Simulation summary

NaCdInCl₆ [P312]; DFT-PBEsol; theoretical electronic band gap: 3.35 eV
Pt5Zn3 [Pbam], on the lattice of Pt5Al3; DFT-r2SCAN; avg. NN distance rNN: 2.640 Å; average nearest-neighbor distance at the 12-coordinate Zn site: 2.742 Å
La2Pd4Pt2In [C2/m]; DFT (LDA); density of states within about 0.2 eV of the Fermi energy: 0.414 states/eV per atom
Ca₄AgSnN₂ [Amm2], uniaxially strained by +2.4% along [001]; DFT-r2SCAN; V/N: 21.6 Å³ per atom
Zr3Ti3Sn2Ge [P-62m]; r²SCAN+SOC; E_f: -0.66 eV/atom
ordered Ga₀.₆Al₀.₄As [I4̄m2]; DFT-PBEsol; theoretical lowest direct bandgap: 0.925 eV [measured: Ga0.6Al0.4As (alloy, F-43m): band gap = 1.92 eV (film, 296 K, band-edge photoluminescence peak energy, composition by AES)]
CsNa2VO4 [I-42m]; DFT-r2SCAN; CBM effective mass: 1.84 mₑ
Y₂MnPt₃Si₄ [P4̄m2]; r²SCAN+rVV10; density of states within about 0.2 eV of the Fermi energy: 0.426 states/eV per atom
NbW₂AlC₂ [P6₃/mmc]; PBEsol+DMFT; theoretical electronic band gap: 0.00 eV
ScInAl₂N₄ [P4/mmm]; DFT-PBEsol; theoretical electronic band gap: 1.50 eV
AuCl3 [P21/c]; rev-vdW-DF2; V/N: 26.3 Å³ per atom [measured: volume = 26.81 Å³/atom (diffraction)]
SiC (silicon carbide) [P3m1], +2% [11̄00] uniaxial strain, lateral dimensions fixed; DFT-HSE06; theoretical electronic band gap: 2.56 eV [measured: unstrained SiC (phase not stated): band gap = 3.1 eV (polytype with 50% hexagonality)]
Hf3GeN [Cmcm]; PET-MAD-S 1.6 (machine-learned potential); E_f: -1.20 eV/atom
HfNb₃Co₈Ru₄ [Pm3̄m]; AM05 (remark: doubtful: it includes the strain energy of another functional's geometry); E_f: 0.09 eV/atom
Al₈N₂AsP₃Sb₂ [C2]; DFT-PBEsol; direction-averaged hole mass mh (harmonic mean): 0.722 mₑ; median optical transition energy: 3.986 eV
Hf₄Co₂NiPt [Pm]; DFT-r2SCAN; density of states within about 0.2 eV of the Fermi energy: 0.671 states/eV per atom